DFT results

PW91 run on Ca2SnO4 [Pbam] (remark: doubtful: it includes the strain energy of another functional's geometry) finished: formation energy per atom = -2.57 eV/atom
SevenNet-0+D3(BJ) (machine-learned potential) run on CdI2-type SnSe2, 2D sheet, 1 monolayer finished: formation energy per atom = -0.33 eV/atom
PBEsol run on W2MoReSe7S, 2D sheet finished: formation energy per atom = -0.52 eV/atom
PET-OMat-S (machine-learned potential) run on Hf2ZrW2N5 [Imm2] finished: formation energy per atom = -1.07 eV/atom
PET-MAD-S 1.6 (machine-learned potential) run on monoclinic SnGe3Te4 [Cm] finished: formation energy per atom = -0.09 eV/atom
MACE-MPA-0 (machine-learned potential) run on monoclinic Ti4HfRuC2N4 [C2] finished: formation energy per atom = -1.19 eV/atom
LDA run on Cs2AgSbCl6 double perovskite [Fm-3m] finished: formation energy per atom = -1.50 eV/atom
PBEsol run on SnGeO4 [I41md] finished: formation energy per atom = -1.74 eV/atom
PBE run on stishovite (SiO2) [P42/mnm] (remark: doubtful: it includes the strain energy of another functional's geometry) finished: formation energy per atom = -2.61 eV/atom; vs lab value: formation enthalpy = -874.4 kJ/mol (stishovite, 298 K)
PBE run on orthorhombic niobium zinc aluminum silicide Nb4Zn3Al6Si3 [Pmm2] finished: formation energy per atom = -0.32 eV/atom
PET-OMat-S (machine-learned potential) run on monoclinic GaAl5PAs5 [Pm] finished: formation energy per atom = -0.48 eV/atom
PET-OMAD-S (machine-learned potential) run on Cu4Al3 [C2/m] finished: formation energy per atom = -0.18 eV/atom
MACE-MPA-0 (machine-learned potential) run on orthorhombic HfZrTiGeO8 [Pmmm] finished: formation energy per atom = -2.99 eV/atom
PBEsol run on Ba2SnPbTi4O12 [Amm2] (remark: doubtful: it includes the strain energy of another functional's geometry) finished: formation energy per atom = -2.75 eV/atom
LDA run on monoclinic tungsten molybdenum sulfide WMo3S8 [Pm] (remark: doubtful: it includes the strain energy of another functional's geometry) finished: formation energy per atom = -1.09 eV/atom
PBEsol run on orthorhombic hafnium titanium silicide HfTiSi4 [Amm2] (remark: doubtful: it includes the strain energy of another functional's geometry) finished: formation energy per atom = -0.65 eV/atom
SevenNet-0 (machine-learned potential) run on monoclinic HfZrSiGeO8 [P2] finished: formation energy per atom = -2.65 eV/atom
PET-OMat-S (machine-learned potential) run on cubic Li6VBr2Cl6 [Fm-3m] finished: formation energy per atom = -1.75 eV/atom
PET-OMat-S (machine-learned potential) run on orthorhombic TaV2W3 intermetallic [Cmmm] finished: formation energy per atom = -0.05 eV/atom
PET-OMat-S (machine-learned potential) run on FeNi2Br6 [C2/m], sheet, 1 layer (remark: doubtful: it includes the strain energy of another functional's geometry) finished: formation energy per atom = -0.54 eV/atom
r2SCAN+rVV10 run on monoclinic TaVMo8Ge3Si3 [C2] (remark: doubtful: it includes the strain energy of another functional's geometry) finished: formation energy per atom = -0.31 eV/atom
PET-MAD-S 1.6 (machine-learned potential) run on orthorhombic cadmium indium sulfide CdIn2S4 [Ama2] finished: formation energy per atom = -0.78 eV/atom
SevenNet-0 (machine-learned potential) run on orthorhombic La2Ni5Cu5 intermetallic [Amm2] finished: formation energy per atom = -0.25 eV/atom
PBE run on MnCoFe5Ni [P4/mmm] finished: formation energy per atom = 0.05 eV/atom
WC run on orthorhombic yttrium aluminum indium nitride Y2AlInN4 [Pmm2] finished: formation energy per atom = -1.07 eV/atom
PBEsol run on triclinic HfTiGe2O8 [P-1] finished: formation energy per atom = -2.53 eV/atom
r2SCAN run on CdI2-type HfS2, 2D sheet, 1 monolayer (remark: doubtful: it includes the strain energy of another functional's geometry) finished: formation energy per atom = -1.82 eV/atom
SCAN run on GaPO4 [I-4] (remark: doubtful: it includes the strain energy of another functional's geometry) finished: formation energy per atom = -2.35 eV/atom; vs lab value: GaPO4 (trigonal, P3121): formation enthalpy = -1413 kJ/mol, or -2.441 eV/atom
PBEsol run on β-Si3N4 [P63/m] finished: formation energy per atom = -1.17 eV/atom; vs lab value: formation enthalpy = -828 kJ/mol, or -1.226 eV/atom (powder, 298.15 K, fluorine combustion calorimetry)
PBE run on monoclinic Hf2Si3GeN8 [Cm] (remark: doubtful: it includes the strain energy of another functional's geometry) finished: formation energy per atom = -0.91 eV/atom
r2SCAN+rVV10 run on ScAlO3 [R3c] finished: formation energy per atom = -3.60 eV/atom
LDA run on hexagonal Ni6PGa2 [P-62m] finished: formation energy per atom = -0.46 eV/atom